DFT results

Within DFT (r2SCAN), Al3Te2Se2 [C2/m] (-0.75% equibiaxial strain in (100)) is found to have a density of electronic states g(E) within roughly 0.2 eV on either side of the Fermi level of 0.212 states/eV per atom, a total energy per atom referenced to zero strain of 0.949 meV per atom and an average of the two in-plane principal stresses (tension taken as positive) of -0.876 GPa.

Within DFT (PBEsol), α-quartz SiO2 [P3221] is found to have a lowest ω_opt(Γ) (< 0 if imaginary) of 121.4 cm⁻¹, a direction-averaged optical dielectric constant of 2.481, a direction-averaged n(0) of 1.575 and an extraordinary minus ordinary refractive index of 0.010. As measured, it has an electronic permittivity of 2.4 (α-quartz), a refractive index of 1.544 (quartz, at 589 nm, birefringent) and a size of the birefringence of 0.009 (quartz, approximate value).

Within hybrid DFT (HSE06), CsRb2MnO4 [I-42m] is found to have a unit-cell parameter a of 6.733 Å, a c of 7.712 Å, a mass per unit volume of 4.016 g/cc and a ⟨d_NN⟩ of 2.144 Å.

Within hybrid DFT (HSE06), HfZrAg [I4mm] (remark: doubtful: it includes the strain energy of another functional's geometry) is found to have a formation enthalpy of -0.1 eV per atom.

Within SevenNet-l3i5 (machine-learned potential), CeAu6Si2 [P4/mmm] is found to have a volume of 19 Å³/atom.

Within GAM, Ca8Co [Fm-3m] (+1.5% uniaxial deformation along [110], cell otherwise fixed) is found to have a calculated band-gap energy of 0.0 eV.

Mn2Co4AlGe [P4/mmm] (+1.5% uniaxial strain along [001]) was studied in DFT (LDA), where its density of electronic states g(E) within roughly 0.2 eV on either side of the Fermi level equals 0.427 states/eV per atom, its spin polarisation of the electronic states near the Fermi level equals 92.65 % and its largest atomic spin magnetic moment equals 2.734 μ_B.

CoRhAl6 [R3m] was studied in DFT (PBEsol), where its density of electronic states g(E) within roughly 0.2 eV on either side of the Fermi level equals 0.576 states/eV per atom, its spin polarisation of the electronic states near the Fermi level equals -24.25 % and its largest atomic spin magnetic moment equals 1.222 μ_B.

Within TPSS, NbRh [Pmma] (remark: doubtful: it includes the strain energy of another functional's geometry) is found to have a formation enthalpy of -0.4 eV per atom.

Within DFT (PBEsol), Ce4CuPt3In2 [Amm2] is found to have a density of electronic states g(E) within roughly 0.2 eV on either side of the Fermi level of 1.976 states/eV per atom, a Hill-averaged shear modulus G_H of 37.92 GPa, a VRH-averaged elastic modulus E of 101.0 GPa, an isotropic Poisson ratio (VRH) of 0.332, a polycrystalline longitudinal sound velocity of 3.730 km s⁻¹ and a transverse acoustic velocity v_T in polycrystalline form of 1.870 km s⁻¹.

Cd3HgSSe3 [P3m1] was studied in hybrid DFT (HSE06), where its calculated band-gap energy equals 1.1 eV.

Within hybrid DFT (HSE06), CrWN2 [Cm] (-2.25% equibiaxial strain in (001)) is found to have a net magnetic moment μ of 0.0 μ_B/atom.

Within DFT (r2SCAN), Sn2Cd2Se3Te [C2/m] (1 GPa) is found to have a maximum first-shell Te–neighbour separation r_max of 3.083 Å and a relative change in volume ΔV/V_0 of -1.728 %.

Si [Pm-3n] was studied in DFT (LDA) (remark: doubtful: the k-mesh, or the interpolation on it, may be too coarse), where its density of electronic states g(E) within roughly 0.2 eV on either side of the Fermi level equals 0.468 states/eV per atom.

SnClI [Pnma] was studied in r2SCAN+rVV10, where its volume equals 32 Å³/atom.

Within DFT (LDA), Pd2CuSn [Fm-3m] is found to have a density of electronic states g(E) within roughly 0.2 eV on either side of the Fermi level of 0.372 states/eV per atom and a Fermi velocity averaged over the Fermi surface of 9.372 10⁵ m/s.

Sb8Se9 [R-3m] was studied in rev-vdW-DF2, where its formation enthalpy equals -0.2 eV per atom.

Within TM, Ni2Cu3Pt3Al2 [Pm] is found to have a net magnetic moment μ of 0.1 μ_B/atom.

Within mBEEF, Ag2HgGeSe4 [Pmn21] (remark: doubtful: the gap is so narrow that the bands may be crossed or inverted) is found to have a calculated direct gap E_g,dir of 0.054 eV.

Within r2SCANh, CdGaSbS [R3m] (+3% equibiaxial strain in (11-20)) is found to have a calculated band-gap energy of 0.5 eV.

Within DFT (LDA), Co4GeSi [P4/mmm] (in the Pt4GeSi lattice) is found to have a net magnetic moment μ of 0.4 μ_B/atom.

Within MACE-MPA-0 (machine-learned potential), La4In2O [I4/mmm] (remark: without LO-TO splitting) is found to have a maximum zone-center phonon frequency (no LO-TO splitting) of 254 cm⁻¹.

Within DFT (r2SCAN), SrPtBr6 [R-3] is found to have a θ_D from elastic constants of 147.0 K.

Within DFT (PBEsol), CsLiTeSe [P3m1] is found to have a volume of 35 Å³/atom.

C4OS5 [Pc] was studied in PET-MAD-S 1.6+D3(BJ) (machine-learned potential), where its volume equals 18 Å³/atom. Experiment gives C4OS5 (Pc) a volume of 18.66 Å³/atom (294 K, diffraction).

SnTiO4 [Cc] was studied in DFT (LDA) (remark: doubtful), where its hole effective mass (harmonic mean over directions) equals 4.383 m₀.

MgBe3SeTe3 [R3m] was studied in SG4, where its volume equals 23 Å³/atom.

TiMo7 [Cmmm] (-1% equibiaxial strain in (100)) was studied in DFT (PBEsol), where its density of electronic states g(E) within roughly 0.2 eV on either side of the Fermi level equals 0.689 states/eV per atom, its total energy per atom referenced to zero strain equals 5.215 meV per atom and its average of the two in-plane principal stresses (tension taken as positive) equals -4.978 GPa.

Within PET-OMAD-S (machine-learned potential), Mg7S2Se2Te3 [R3m] (-1.5% equibiaxial strain in (11-20)) is found to have a total energy per atom referenced to zero strain of 2.531 meV per atom and an average of the two in-plane principal stresses (tension taken as positive) of -0.963 GPa.

Within PET-OMat-S (machine-learned potential), Ni7Ag [Fm-3m] is found to have a bulk modulus B_0 of 184 GPa.

Within BEEF-vdW, VSn [P213] is found to have a volume of 18 Å³/atom.

Sc2Au2In3 [C2/m] was studied in DFT (PBEsol), where its density of electronic states g(E) within roughly 0.2 eV on either side of the Fermi level equals 0.385 states/eV per atom.